B2O3 [R-3c], +1% biaxial strain in the (0001) plane by rev-vdW-DF2 (remark: doubtful) -> hole mass (harmonic mean over directions) 1.968 m_e
hexagonal intermetallic Fe₂CoNi [P6̄m2] by LDA -> magnetic moment 1.29 μB per atom
rhombohedral intermetallic Rh₃Cu₃Al₂ [R3̄m], at 8 GPa by PBE -> calculated band gap 0.00 eV
trigonal InBN₂ [P3m1] by PET-OMat-S (machine-learned potential) -> formation energy 0.14 eV per atom
orthorhombic BeBrCl [Ima2] by PBE+D3(BJ) -> volume 24.4 Å³ per atom
monoclinic SnSi₅C₆ [C2], at 20 GPa by PBEsol -> electron effective mass 0.29 electron masses
orthorhombic ordered Hf₀.₄Zr₀.₄Ti₀.₂N [Immm], -3% (010) biaxial strain by PBEsol -> volume 10.7 Å³ per atom
trigonal ZrSi₅C₃Ge₃ [P3m1] by PBE -> density 4.021 g/cm³, mean distance to the nearest neighbour 2.082 Å, lattice constant a 3.547 Å, lattice constant c 18.40 Å, mean distance from the Zr site to its 3 nearest neighbours 2.164 Å
cubic Ca₃AsCl₃ [Pm3̄m] by WC -> calculated smallest direct gap 1.678 eV
Ir5Ni3Ge4 [Pmm2], at 4 GPa by PBEsol -> density of states within about 0.4 eV of the Fermi level 0.568 states/eV per atom
SnCdS2 [P4mm] by LDA -> mean Fermi velocity 3.972 10⁵ m/s
cubic aluminum antimonide [F4̄3m], uniaxial strain ∥ [111]: -3% by LDA -> calculated band gap 0.81 eV; vs experiment: unstrained AlSb (F-43m): band gap = 1.58 eV (indirect)
orthorhombic mercury magnesium telluride Hg₂MgTe₃ [Imm2] by LDA -> calculated band gap 0.00 eV
In3AlN4 [Pm], -0.75% uniaxial strain along [010] by PBE -> energy relative to the unstrained cell 0.507 meV/atom, uniaxial stress, positive in tension -1.323 GPa
hexagonal strontium aluminum germanide SrAlGe [P6̄m2] by r2SCAN -> calculated band gap 0.00 eV; vs experiment: band gap = 0 eV (a metal, no gap)
monoclinic ordered Zr₀.₂₅Ti₀.₇₅Si [Cc] by AM05 -> calculated band gap 0.00 eV
rhombohedral intermetallic Co₂PdNi₂ [R3̄m] by LDA -> density of states within about 0.2 eV of the Fermi level 1.232 states/eV per atom, spin polarisation near the Fermi level -72.52 %, largest spin moment on one atom 1.798 μB
tetragonal hafnium tin oxide HfSnO₄ [P4̄m2] by GW (G0W0@PBE) -> calculated band gap 2.85 eV
tetragonal intermetallic TiMoPt₃Co₃ [P4̄m2] by revTPSS -> density of states within about 0.2 eV of the Fermi level 0.679 states/eV per atom, spin polarisation near the Fermi level -19.64 %, largest spin moment on one atom 0.931 μB
trigonal zirconium titanium carbide Zr₂TiC₃ [P3̄m1] by optB88-vdW (remark: doubtful: it includes the strain energy of another functional's geometry) -> formation energy -1.01 eV per atom
In7NP3As3 [Imm2], +1.5% biaxial strain in the (001) plane, other dimensions held by GFN1-xTB (tight binding) -> energy relative to the unstrained cell 4.588 meV/atom, mean in-plane stress, positive in tension 1.864 GPa
tetragonal ordered In₀.₅Ga₀.₅S [P4/mmm] by PW91 -> density of states within about 0.2 eV of the Fermi level 0.396 states/eV per atom
hexagonal intermetallic ScCd₂ [P6/mmm], at 3 GPa by r2SCAN -> density of states within about 0.2 eV of the Fermi level 0.696 states/eV per atom, mean Fermi velocity 5.154 10⁵ m/s
Sb2SeTe2 [R3m] by vdW-DF-cx -> volume 30.9 Å³ per atom; vs experiment: Sb2SeTe2 (R-3m): volume = 30.32 Å³/atom (302 K, diffraction)
CuFe [P-6m2], -3% biaxial strain in the (10-10) plane, other dimensions held by EAM (force field) -> energy relative to the unstrained cell 21.35 meV/atom, mean in-plane stress, positive in tension -10.16 GPa
rhombohedral CdGeSeTe [R3m] by MACE-MPA-0 (machine-learned potential) -> formation energy -0.28 eV per atom
tetragonal strontium cadmium fluoride SrCdF₄ [P4/nmm] by PBEsol -> static dielectric constant 8.4
anatase hafnium oxide [I4₁/amd] by PBEsol (remark: doubtful) -> energy relative to the fluorite structure -30.24 meV/atom
rock-salt lead sulfide, +0.5% (001) biaxial strain by HSE06@PBE -> calculated smallest direct gap 0.889 eV; vs experiment: unstrained PbS (rocksalt, Fm-3m): smallest direct gap = 0.41 eV (300 K)
NbCo6Ge3Si3 [P6mm] by r2SCAN -> density of states within about 0.4 eV of the Fermi level 0.545 states/eV per atom
monoclinic AgAlSSe [Cc], +1.5% (010) biaxial strain by PBEsol+D3(BJ) -> electron effective mass 0.17 electron masses
rhombohedral ordered Mg₀.₅Zn₀.₅O [R3m], +2.4% (0001) biaxial strain, out-of-plane dimension fixed by PBEsol+D3(BJ) -> energy relative to the unstrained cell 12.34 meV/atom, mean in-plane stress, positive in tension 7.207 GPa